Simulation summary

Task: estimate the DFT (PBE) result for CsPbCl2Br (space group P4/mmm) (-2.4% biaxial strain in the (100) plane).
Answer: mean atomic volume 38.1 Å³/atom

Task: estimate the DFT (LDA) result for a 2D sheet of Sb<sub>2</sub>Se<sub>2</sub>Te (biaxial in-plane strain ε = +0.8%).
Answer: electron band mass 0.10 mₑ

Q: What does revPBE give for AgCu2Ni (space group F-43m) (on the lattice of AgCu2Al)?
A: The density of electronic states g(E) within roughly 0.2 eV on either side of the Fermi level is 0.511 states/eV per atom, the ⟨v<sub>F</sub>⟩ is 5.213 10⁵ m/s and the maximum spin magnetic moment on a single atom is 0.000 Bohr magnetons.

Q: What does MACE-MPA-0 (machine-learned potential) give for Cd4SeTe3 (space group P3m1) (-1% biaxial strain in the (0001) plane)?
A: The mean atomic volume is 34.7 Å³/atom.

Q: What does PBEsol+D3(BJ) give for In<sub>4</sub>SSe<sub>3</sub> (space group P3m1)?
A: The mean atomic volume is 27.1 Å³/atom.

Task: estimate the DFT (PBE) result for Mo3ReS5Se3 (space group P3m1) (-0.8% biaxial strain in the (0001) plane) (remark: doubtful: the cells may be in different spin or electronic states, so their differences needn't come from the stated change).
Answer: density of electronic states g(E) within roughly 0.4 eV on either side of the Fermi level 0.254 states/eV per atom

Task: estimate the DFT (r2SCAN) result for K<sub>3</sub>Mn<sub>6</sub>O<sub>13</sub> (space group C2/m).
Answer: net spin moment 0.86 μB/atom

Q: What does DFT (r2SCAN) give for Ge<sub>5</sub>N<sub>8</sub>Sn (space group Pm)?
A: The mean atomic volume is 13.0 Å³/atom.

Task: estimate the RPBE+D3 result for GaP<sub>3</sub>Sb<sub>2</sub> (space group Imm2).
Answer: calculated VBM–CBM gap 0.00 eV

Task: estimate the MACE-MPA-0 (machine-learned potential) result for Ag<sub>3</sub>AuMg<sub>4</sub> (space group Im-3m) (-2.25% (001) biaxial strain).
Answer: mean atomic volume 18.1 Å³/atom

Q: What does DFT (PBEsol) give for GeSi (space group P3m1)?
A: The C33 is 181.2 GPa and the C44 is 46.48 GPa.

Q: What does PET-OMat-S+D3(BJ) (machine-learned potential) give for Hg<sub>2</sub>SSe (space group P-4m2)?
A: The bulk modulus K is 52 GPa.

Q: What does DFT (PBEsol) give for Al<sub>3</sub>InP<sub>4</sub> (space group P-43m) (under uniaxial strain of +0.5% in the [001] direction)?
A: The wavenumber of the lowest-lying optical phonon at the Brillouin zone centre (negative if imaginary) is 91.44 cm-1.

Task: estimate the DFT (PBEsol) result for CaZn5O6 (space group R3).
Answer: mean atomic volume 12.5 Å³/atom

Task: estimate the PBE0 result for wurtzite AlSb (space group P63mc).
Answer: calculated minimum direct energy gap 2.215 eV
As measured, AlSb (F-43m) has a smallest direct gap of 2.22 eV.

Q: What does GLLB-SC give for CdF<sub>4</sub>Pb (space group P4/mmm) (under uniaxial strain of +1.5% in the [110] direction)?
A: The electron band mass is 0.61 mₑ.

Task: estimate the PBEsol+D3 result for wurtzite AsGa (space group P6<sub>3</sub>mc) (-1% (10-10) biaxial strain).
Answer: energy difference ΔE with respect to the unstrained lattice 2.205 meV per atom and direction-averaged in-plane stress σ<sub>ip</sub> (positive for tension) -1.573 GPa

Task: estimate the DFT (PBEsol) result for ZrSiO4 (space group F-43m).
Answer: lattice parameter along the a axis 8.252 Å, mass density 2.167 g/cm³ and mean nearest-neighbour distance 1.682 Å
Experimentally, ZrSiO4 (phase not stated) has a density of 4.6 g/cm³ (293 K).

Task: estimate the DFT (r2SCAN) result for CsNSe (space group Amm2).
Answer: wavenumber of the lowest-lying optical phonon at the Brillouin zone centre (negative if imaginary) 65.89 cm-1

Task: estimate the DFT (r2SCAN) result for HfPt<sub>2</sub>S<sub>8</sub>Ti (space group C2/m).
Answer: mean atomic volume 20.5 Å³/atom

Task: estimate the DFT (PBEsol) result for N<sub>2</sub>OSi<sub>2</sub> (space group Cmc2<sub>1</sub>).
Answer: bulk modulus K 126 GPa

Task: estimate the DFT (PBE) result for GeN<sub>4</sub>Si<sub>2</sub> (space group Pm) (+1.2% (100) biaxial strain).
Answer: mean atomic volume 11.4 Å³/atom

Task: estimate the HSE06@PBE result for rock-salt BaO (space group Fm-3m).
Answer: calculated minimum direct energy gap 3.380 eV
Experiment gives it a smallest direct gap of 3.98 eV (NaCl type, single crystal, 2 K, direct gap at X point).

Q: What does DFT (PBEsol) give for β-N<sub>4</sub>Si<sub>3</sub> (P63/m symmetry prior to optimization)?
A: The static dielectric constant ε<sub>0</sub> is 8.2.
In the lab, it shows a static permittivity of 7.9 (β, ceramic, 298 K).

Q: What does r2SCAN+D3(BJ) give for ReSn2TaS8 (space group No. 10)?
A: The mean atomic volume is 21.6 Å³/atom.

Q: What does GFN1-xTB (tight binding) give for RuNi3Si8 (space group Cmmm)?
A: The mean atomic volume is 15.2 Å³/atom.

Task: estimate the DFT (LDA) result for calcite-type CFeO<sub>3</sub> (-1.6% (0001) biaxial strain).
Answer: net spin moment 0.80 μB/atom

Q: What does DFT (PBE) give for Cd<sub>2</sub>S<sub>5</sub>Se<sub>3</sub>Zn<sub>6</sub> (space group P3m1) (+0.5% (11-20) biaxial strain)?
A: The hole effective mass m<sub>h</sub>* harmonically averaged over directions is 0.390 mₑ.

Q: What does DFT (PBE) give for MgP<sub>2</sub>Rh (space group R3m)?
A: The mean atomic volume is 20.9 Å³/atom.

Q: What does GFN1-xTB (tight binding) give for wurtzite InN (space group P6<sub>3</sub>mc) (+1.5% [1-100] uniaxial strain, lateral dimensions fixed) (remark: without LO-TO splitting)?
A: The maximum zone-center phonon frequency (no LO-TO splitting) is 425 cm-1.
In experiments on InN (F-43m), the highest zone-centre phonon is 457 cm⁻¹ (film, Raman scattering).

Q: What does MEAM (force field) give for Co<sub>2</sub>FeMnNi<sub>4</sub> (space group Pmm2) (+1% (010) biaxial strain, out-of-plane dimension fixed)?
A: The energy difference ΔE with respect to the unstrained lattice is 2.843 meV per atom and the direction-averaged in-plane stress σ<sub>ip</sub> (positive for tension) is 3.942 GPa.

Task: estimate the hybrid DFT (HSE06) result for cubic CaRuO3 (space group Pm-3m).
Answer: net spin moment 0.40 μB/atom